Calculated properties

* BeP in C2/m, #12: AM05 (remark: doubtful: the gap is so narrow that the bands may be crossed or inverted) theoretical smallest direct gap 1.695 eV
* BiRb₂S₄Y in P2/m, #10, under 4 GPa pressure: MGGAC theoretical smallest direct gap 3.077 eV
* K2Li3I5 in C2/m, +5.4% shear strain between [001] and [010]: HSE06 theoretical smallest direct gap 4.891 eV, energy relative to the unstrained structure 2.101 meV/atom, tangential stress 0.352 GPa
* ordered Ga₀.₆₂₅Al₀.₃₇₅N in P3m1, #156: HSE06 theoretical smallest direct gap 3.808 eV
* KCaAt3 in P63/mmc: r2SCAN+D3(BJ)-ATM theoretical smallest direct gap 2.882 eV
* AgLiIn2Se4 in I-4: r2SCAN theoretical smallest direct gap 1.277 eV
* Cl₄CuSc in I4̄, #82, keeping the CuInCl₄ lattice: DSH theoretical smallest direct gap 6.556 eV
* Al₂As₃B in P3m1, #156, +2% (0001) biaxial strain: HSE06 theoretical smallest direct gap 1.021 eV
* OZn in I4/m, #87: DD-RSH-CAM theoretical smallest direct gap 4.271 eV [experiment: OZn (hexagonal, P63mc): band gap 3.3 eV]
* Li₃Se₂TaTe₂ in Cmm2, #35, +0.75% strain applied along the [010] axis: DD-r2SCANH theoretical smallest direct gap 4.118 eV
* ordered Mg₀.₅Zn₀.₅O in P4/nmm, #129, under 1.5 GPa pressure: rSCAN theoretical smallest direct gap 3.854 eV [experiment: Mg0.5Zn0.5O (alloy, P63mc): band gap 4.5 eV (film)]
* ordered Sn₀.₇₅Si₀.₂₅O₂ in P4̄m2, #115, under 2.5 GPa pressure: HSE12s theoretical smallest direct gap 4.410 eV
* O₄VY in P2/c, #13, keeping the InVO₄ lattice: PBEsol theoretical smallest direct gap 2.096 eV [experiment: unstrained O4VY (I41/amd): optical gap 4.0 eV (absorption edge, approximate)]
* CCdN₂ in R3̄m, #166, sheared by +3% between the [0001] and [112̄0] axes: HSE06 theoretical smallest direct gap 3.673 eV, energy relative to the unstrained structure 0.529 meV/atom, tangential stress 0.420 GPa
* ordered PbSe₀.₅Te₀.₅ in P4/nmm, #129, +1.6% (001) biaxial strain: HISS theoretical smallest direct gap 0.989 eV, energy relative to the unstrained structure 6.203 meV/atom, average in-plane stress (tensile positive) 1.881 GPa [experiment: unstrained PbSe0.5Te0.5 (alloy, Fm-3m): band gap 0.3 eV (300 K, optical gap)]
* CdZn3S4 in P-43m: r2SCAN theoretical smallest direct gap 2.297 eV [experiment: Cd0.25Zn0.75S (alloy, P63mc): band gap 3.2 eV (film, optical absorption)]
* Ag₂S₃Si in Cc, #9, -1% strain applied along the [010] axis: HSE06 theoretical smallest direct gap 2.510 eV, energy relative to the unstrained structure 0.409 meV/atom, uniaxial stress (tension positive) -0.603 GPa
* BGa₃P₄ in R3m, #160: GW (G0W0@r2SCAN) theoretical smallest direct gap 1.631 eV
* Al₂B₂N₅Sc in Imm2, #44: HSE06 theoretical smallest direct gap 3.391 eV
* zincblende MgSe, (111) plane strained biaxially by +2.25%, remaining dimensions unchanged: GLLB-SC theoretical smallest direct gap 4.679 eV [experiment: unstrained MgSe (zinc blende, F-43m): band gap 4.05 eV (300 K)]
* CsInS₂ in R3̄m, #166: r2SCAN theoretical smallest direct gap 2.529 eV
* TeP2O6F2 in P-3, -1% biaxial strain in the (0001) plane: LDA theoretical smallest direct gap 3.972 eV
* 4H-SZn, +1% strain applied along the [0001] axis: BEEF-vdW theoretical smallest direct gap 2.050 eV [experiment: unstrained SZn (4H, P63mc): band gap 3.85 eV]
* Br₆HgLaRb in P312, #149, under 1 GPa pressure: HSE06 theoretical smallest direct gap 3.345 eV